Experiment gives Al0.75Ga0.25N (alloy, wurtzite, P63mc) a band gap of 5.25 eV (film, 300 K, deep-UV photoluminescence). Within PBEsol, GaAl3N4 in Cm (-0.75% biaxial strain in the (001) plane) is found to have a calculated band gap of 3.52 eV. Zr2CS2 in I4/mmm, no. 139 was studied in PET-MAD-S 1.6 (machine-learned potential) (remark: doubtful: it includes the strain energy of another functional's geometry), where its formation energy equals -0.98 eV per atom. Pb2SnTiO6 (lead tin titanium oxide) in Pmm2, no. 25 (+1.6% biaxial strain in the (001) plane) was studied in PBE, where its lattice constant a equals 3.937 Å, its lattice constant b equals 7.871 Å, its lattice constant c equals 4.745 Å, its density equals 7.645 g/cm³, its mean distance to the nearest neighbour equals 2.050 Å and its shortest distance from Ti to its first shell of neighbours equals 1.734 Å. TiTaNbC3 (titanium tantalum niobium carbide) in P3m1, no. 156 (+2.25% biaxial strain in the (10-10) plane) was studied in LDA, where its density of states within about 0.2 eV of the Fermi level equals 0.329 states/eV per atom, its energy relative to the unstrained cell equals 20.83 meV/atom and its mean in-plane stress, positive in tension equals 13.73 GPa.